With DFT (PBE), we obtain for β-NaS a volume of 22.6 Å³/atom. Measurements on NaS (R-3m) find a volume of 26.23 Å³/atom (diffraction). Calculations on SrCaO2 (R-3m, #166) (at 4 GPa) with DFT (PBE) yield a bulk modulus of 111 GPa. With SCAN, we obtain for AlB2-type TaB2 (P6/mmm, #191) a density of states within about 0.2 eV of the Fermi level of 0.322 states/eV per atom and a mean Fermi velocity of 9.201 10⁵ m/s. Calculations on Zr2CSe MAX phase with DFT (PBEsol) yield an energy of formation of -1.33 eV/atom. Calculations on Pb3Si5 (Pmm2, #25) (+1% uniaxial strain along [100]) with DFT (PBE) yield a density of states within about 0.2 eV of the Fermi level of 0.221 states/eV per atom. Calculations on InGa3S4 (P3m1, #156) (+1% biaxial strain in the (0001) plane) with r2SCAN+rVV10 yield a hole mass (harmonic mean over directions) of 0.433 m_e, an energy relative to the unstrained cell of 1.808 meV/atom and a mean in-plane stress, positive in tension of 1.376 GPa. Calculations on Au2AgSn (C2/m, #12) (at 0.5 GPa) with DFT (PBE) yield a volume of 20.0 Å³/atom. Calculations on Sr2ZrPbO6 (Amm2, #38) with DFT (PBEsol) yield a volume of 14.7 Å³/atom.